Computed values

Task: estimate the DFT-r2SCAN result for DyNiB4 (space group I4/mmm).
Answer: volume 9.9 A^3/atom

Q: What does r2SCAN+rVV10 give for CsMgCl3 (space group R-3m)?
A: The hole self-trapping energy is 0.78 eV and the depth of the in-gap state of the self-trapped hole is 2.43 eV.

Q: What does RPBE give for ScIr4In4 (0001) (space group P-3m1)?
A: The hydrogen adsorption energy calculated with the RPBE functional is -0.31 eV, the DFT-RPBE CH3 adsorption energy is 1.04 eV and the ΔE_H* − ΔE_CH3* from RPBE is -1.35 eV.

Q: What does DFT-r2SCAN give for KPF6 (space group R-3)?
A: The heat of formation is -3.03 eV/atom.
When KPF6 (phase not stated) is measured, the formation enthalpy is -2337 kJ/mol.

Task: estimate the r2SCAN+rVV10 result for B1 LaP.
Answer: volume 27.7 A^3/atom
In the lab, it shows a volume of 27.18 Å³/atom (diffraction).

Task: estimate the DFT-PBEsol result for GaIn3PSb3 strained by −2%.
Answer: formation enthalpy from the binaries 77.5 meV atom⁻¹

Task: estimate the vdW-DF3-opt2 result for Cs2AgBiCl6 double perovskite.
Answer: calculated E_g^dir 2.71 eV

Task: estimate the DFT-r2SCAN result for EuNiSi2 (space group Cmcm).
Answer: largest local moment 6.65 μ_B, saturation magnetization 0.00 T, Fermi-level spin polarization magnitude 0.0 % and energy of the lowest non-ferromagnetic order relative to the ferromagnetic state -30 meV per magnetic atom

Q: What does r2SCAN+rVV10 give for PbCuI3 (space group R3m)?
A: The heat of formation is -0.47 eV/atom.

Q: What does DFT-r2SCAN give for ZrRuSb (space group F-43m)?
A: The heat of formation is -0.66 eV/atom.

Q: What does DFT-r2SCAN give for YNi2Ge2 (0 0 1) (space group I4/mmm) (NSP calculation)?
A: The surface energy per unit area is 1.51 J m⁻².

Task: estimate the DFT-r2SCAN result for CaPdH (space group P4/mmm).
Answer: net magnetic moment μ 0.00 μB/atom